DFT results

Compound	Space group	Case	expt.	Functional	Remark	Result
Zn3Hg3Se4Te2	P3m1	+3% (0001) biaxial strain, out-of-plane dimension fixed	-	SOGGA	-	energy relative to the unstrained cell 16.36 meV/atom; mean in-plane stress, positive in tension 3.124 GPa
MgZnBa2	Imm2	at the lattice parameters of Ba2ZnAl	-	DFT (LDA)	doubtful	density of states within about 0.2 eV of the Fermi level 0.904 states/eV per atom
Zr2Hf2S5Te3	Pm	uniaxial [001] strain of -2.4%	-	rev-vdW-DF2	-	volume 25.2 Å³/atom
FeW2B2	P4/mbm	uniaxial [001] strain of +1%	-	PBEsol+SOC	-	net moment 0.33 μB/atom
tetragonal TiCaO3	-	(001) in-plane biaxial strain of -1.5%	unstrained TiCaO3 (Pnma): band gap = 3.24 eV (powder, diffuse reflectance)	mBJ	-	calculated band gap 3.38 eV
Rh2YP2	P4/nmm	-	-	PET-OMat-S (machine-learned potential)	-	volume 16.1 Å³/atom
Au6LaSi2	P4/mmm	-	-	DFT-PBEsol	-	lattice constant a 4.316 Å; lattice constant c 8.764 Å; density 14.01 g/cm³; mean distance to the nearest neighbour 2.644 Å
AgNiTi4	P4/mmm	-	-	DFT (LDA)	doubtful: it includes the strain energy of another functional's geometry	energy of formation -0.19 eV/atom